Within evGW@r2SCAN, HgCd3S2Se2 [Pmm2] is found to have a calculated band gap of 1.2 eV.
K2GeSeTe [P21/m] was studied in HISS, where its calculated band gap equals 1.4 eV.
Within PBEsol, CsO [Cmce] (uniaxial strain ε = +2.25% along [010]) is found to have a volume of 25 Å³ per atom. In experiments on unstrained CsO (Immm), the volume is 26.11 Å³/atom (diffraction).
RbY2TlS4 [P-6m2] was studied in HSE06 (remark: doubtful: it includes the strain energy of another functional's geometry), where its formation energy equals -1.9 eV per atom.
TaTiMo2P4 [Pmm2] was studied in PBEsol, where its volume equals 15 Å³ per atom.
Within vdW-DF-cx, SrAgIn [Imm2] is found to have a volume of 27 Å³ per atom.
Within B3LYP, YCuSnSe2S [Cc] is found to have a calculated smallest direct gap of 2.739 eV.
Within MS2, ScPd2Ag [P4/mmm] (on the lattice of ScPd2Cu) is found to have a calculated band gap of 0.0 eV.
rock-salt SrO [Fm-3m] was studied in LDA (VWN), where its electron effective mass equals 0.50 electron masses. When it is measured, the electron mass is 0.77 m_e (polaron, Hall mobility).
Within HISS, Ru5Ge [P2/m] is found to have a volume of 13 Å³ per atom.
In2Ga2AsP2Sb [P2] (-2% biaxial strain in the (100) plane) was studied in HSE06, where its calculated band gap equals 0.7 eV.
Within r²SCAN, Fe7Co [Im-3m] (remark: without LO-TO splitting) is found to have a highest zone-center phonon of 313 cm⁻¹.
Ba2CdO3 [C2/c] was studied in PBEsol, where its bulk modulus equals 66 GPa.
Within PBEsol+SOC, Pd3Zn [Pm-3m] (remark: doubtful) is found to have a density of states within about 0.2 eV of the Fermi level of 1.055 states/eV per atom.
Within LDA, La3CSb [Pm-3m] is found to have a density of states within about 0.2 eV of the Fermi level of 0.655 states/eV per atom, a shear modulus (Hill average) of 41.08 GPa, a Young's modulus (Hill average) of 103.8 GPa, an elastic constant C11 of 143.9 GPa, an elastic constant C12 of 37.32 GPa and an elastic constant C44 of 34.50 GPa.
Within MS1, CdMg2Cu2 [I4/mmm] is found to have a volume of 18 Å³ per atom.
LiCuGa2Se2S2 [C2] was studied in PBEsol, where its electron effective mass equals 0.16 electron masses.
Within PBEsol, LiCaN [P42/mmc] is found to have a lowest optical phonon at the zone centre (negative if imaginary) of 180.3 cm⁻¹.
Within DD-PBE0, CsRb2KS2 [P-4m2] is found to have a calculated band gap of 4.1 eV.
WAlO4 [C2/m] ((010) biaxial strain, ε = +1%) was studied in PET-OMat-S+D3(BJ) (machine-learned potential) (remark: doubtful), where its energy relative to the unstrained cell equals 2.484 meV/atom and its mean in-plane stress, positive in tension equals 3.836 GPa.
Within PBEsol, SrLiSF [P4/nmm] (remark: without LO-TO splitting) is found to have a highest zone-center phonon of 465 cm⁻¹.
Within MACE-MPA-0 (machine-learned potential), Ti4Ta4SiGe3 [Amm2] (+2.4% (100) biaxial strain, out-of-plane dimension fixed) (remark: without LO-TO splitting) is found to have a highest zone-center phonon of 307 cm⁻¹.
Within PBEsol, ScCu2GaO4 [P-3m1] (remark: without LO-TO splitting) is found to have a highest zone-center phonon of 743 cm⁻¹.
cubic perovskite BaMoO3 (+3.6% (001) biaxial strain, out-of-plane dimension fixed) was studied in r²SCAN, where its mean distance to the nearest neighbour equals 2.226 Å, its shortest distance from O to its first shell of neighbours equals 2.019 Å and its longest distance from O to its first shell of neighbours equals 2.092 Å.
Within PBEsol, BaSr2ZnSi2O8 [P-3m1] ((11-20) biaxial strain, ε = -1.5%) (remark: without LO-TO splitting) is found to have a highest zone-center phonon of 1013 cm⁻¹.
Within optB88-vdW, SrAg2SnGe [Imm2] is found to have a density of states within about 0.2 eV of the Fermi level of 0.281 states/eV per atom.
Ag2CdSnSTe3 [Cm] was studied in GW (G0W0 from r2SCAN), where its calculated band gap equals 0.5 eV.
CsCaAs [P4/nmm] was studied in SevenNet-l3i5 (machine-learned potential), where its elastic constant C44 equals 5.91 GPa, its Poisson's ratio (Hill average) equals 0.229, its longitudinal speed of sound in a polycrystal equals 2.313 km/s, its transverse speed of sound in a polycrystal equals 1.371 km/s and its elastic Debye temperature equals 133.4 K.
Within HSE06+D3, SO2 [P1] (at p = 1 GPa) is found to have a volume of 17 Å³ per atom. As measured, SO2 (Aea2) at ambient pressure has a volume of 18.45 Å³/atom (143 K, diffraction).
IrCu3Ag2 [P-3m1] was studied in MACE-MPA-0 (machine-learned potential), where its bulk modulus equals 131 GPa.
MgCdS2 [R3m] was studied in PBEsol, where its formation energy equals -1.0 eV per atom.
Within HSE06, V5Cu [Cmmm] (remark: without LO-TO splitting) is found to have a highest zone-center phonon of 282 cm⁻¹.